Simulation summary

Q: What does a Pourbaix diagram (r2SCAN, with tabulated energies of ions and oxides) give for BaLa2SnTe2 in P-3m1 (pH: 7)?
A: The ΔG_pbx (pH 7, 1.23 V) is 5.10 eV per atom, the fraction of non-O, non-H atoms dissolved or released as gas at pH 7 and 1.23 V is 33 % and the V(O-containing solid products)/V(parent) at pH 7, E = 1.23 V is 0.8.